trigonal NbSiC$_2$ (P3m1, #156) was studied in PET-MAD-S 1.6 (machine-learned potential), where its average volume per atom equals 12 Å^3/atom.

hexagonal WReS$_2$Se$_2$ (P-6m2, #187) (+2.25% isotropic strain within the (0001) plane) was studied in r2SCAN+rVV10, where its average volume per atom equals 19 Å^3/atom.

Within AM05, orthorhombic W$_3$O$_8$ (Cmmm, #65) (-1.5% isotropic strain within the (001) plane) is found to have an average volume per atom of 11 Å^3/atom.

Within r2SCAN meta-GGA, hexagonal PbGe (P6$_3$mc, #186) is found to have an average volume per atom of 32 Å^3/atom.

When RuLaBa2O6 (P-1) is measured, the volume is 15.59 Å³/atom (diffraction). Within DFT (PBE), RuLaBa2O6 (No. 148) is found to have an average volume per atom of 16 Å^3/atom.

Within MACE-MPA-0 (machine-learned potential), trigonal ScYAl$_2$O$_6$ (P-3m1, #164) (external pressure of 2.5 GPa) is found to have an average volume per atom of 11 Å^3/atom.

Within GFN1-xTB (tight binding), trigonal ordered Ge$_{0.5}$Si$_{0.5}$C (P3m1, #156) (ordered P3m1 structure with 38% unlike-atom pairs) is found to have an average volume per atom of 12 Å^3/atom.

Pt2SSe3 (P2/m) was studied in r2SCAN+D3(BJ), where its average volume per atom equals 21 Å^3/atom.

tetragonal PbSnSeTe (P4/mmm, #123) was studied in PET-OMat-S (machine-learned potential), where its average volume per atom equals 32 Å^3/atom.

Within DFT (PBEsol), YC6 (P63/mmc) is found to have an average volume per atom of 10 Å^3/atom.

orthorhombic Hf$_2$Ti$_5$N$_7$ (Immm, #71) (-1.2% isotropic strain within the (001) plane) was studied in PET-OMAD-S (machine-learned potential), where its average volume per atom equals 10 Å^3/atom.

Within SevenNet-0 (machine-learned potential), monoclinic In$_3$Ag$_5$O$_4$ (C2/m, #12) is found to have an average volume per atom of 19 Å^3/atom.

Within PET-OMat-S (machine-learned potential), Ga3AlN2P2 (Cm) is found to have an average volume per atom of 16 Å^3/atom.

orthorhombic MgGaAlO$_4$ (Imma, #74) (-1% isotropic strain within the (001) plane) was studied in PET-OMAD-S (machine-learned potential), where its average volume per atom equals 10 Å^3/atom.

Na4Li2Mn3O6 (C2/c) was studied in PBE+U, where its average volume per atom equals 13 Å^3/atom.

Within DFT (PBEsol), orthorhombic Mn$_2$CoNi (Pmmm, #47) (-1% isotropic strain within the (001) plane) is found to have an average volume per atom of 10 Å^3/atom.

Within DFT (PBEsol), monoclinic CsLuC$_2$O$_6$ (C2/c, #15) (external pressure of 10 GPa) is found to have an average volume per atom of 12 Å^3/atom.

Within DFT (PBEsol), trigonal Au$_5$CuSn$_6$ (P-3m1, #164) (+1.6% isotropic strain within the (0001) plane) is found to have an average volume per atom of 22 Å^3/atom.

orthorhombic TiNbN$_2$ (Pmm2, #25) was studied in MACE-MPA-0 (machine-learned potential), where its average volume per atom equals 10 Å^3/atom.

Within DFT (PBE), monoclinic In$_2$Ga$_3$Al$_3$N$_8$ (Cm, #8) (uniaxially strained by +1.5% along [001]) is found to have an average volume per atom of 12 Å^3/atom.

orthorhombic Zr$_3$N$_2$O$_3$ (Cmc2$_1$, #36) was studied in DFT (PBE), where its average volume per atom equals 15 Å^3/atom.

Within PET-OMAD-S+D3(BJ) (machine-learned potential), Ga5AlN6 (P3m1) is found to have an average volume per atom of 11 Å^3/atom.

Experiment gives unstrained LiNbO3 (R3c) a volume of 10.62 Å³/atom (293 K, diffraction). ferroelectric LiNbO$_3$ (R3c, #161) (-3% isotropic strain within the (0001) plane) was studied in DFT-LDA, where its average volume per atom equals 10 Å^3/atom.

Within DFT (PBEsol), Cd3MnAs2I2 (P3m1) (spins alternating (0001) planes) is found to have an average volume per atom of 32 Å^3/atom.

As measured, unstrained FeZn13 (C2/m) has a volume of 14.66 Å³/atom (293 K, diffraction). Within r2SCAN meta-GGA, zeta phase FeZn$_{13}$ (+1.5% isotropic strain within the (001) plane) is found to have an average volume per atom of 14 Å^3/atom.

orthorhombic ZrTi$_2$VSi$_4$ (Pmm2, #25) (external pressure of 8 GPa) was studied in PET-MAD-S 1.6 (machine-learned potential), where its average volume per atom equals 14 Å^3/atom.

Within PET-MAD-S 1.6+D3(BJ) (machine-learned potential), beta-InSe (P63/mmc) is found to have an average volume per atom of 29 Å^3/atom.

In experiments on Ni3Sn4 (C2/m), the volume is 17.86 Å³/atom (diffraction). Within r2SCAN+SOC, Ni3Sn4 (C2/m) is found to have an average volume per atom of 18 Å^3/atom.

As measured, Mg2Sn (Fm-3m) at ambient pressure has a volume of 25.80 Å³/atom (diffraction). Within revTPSS, antifluorite Mg2Sn (Fm-3m) (at 6 GPa) is found to have an average volume per atom of 23 Å^3/atom.

When Sr3PbO (Pm-3m) is measured, the volume is 27.32 Å³/atom (diffraction). Within DFT (PBEsol), inverse perovskite Sr$_3$PbO is found to have an average volume per atom of 27 Å^3/atom.

Within MACE-MPA-0 (machine-learned potential), tetragonal FeNiB$_2$ (I-4m2, #119) (-1.5% isotropic strain within the (110) plane) is found to have an average volume per atom of 8 Å^3/atom.

Within DFT (PBE), tetragonal Zr$_4$CoSi (P4/mcc, #124) is found to have an average volume per atom of 19 Å^3/atom.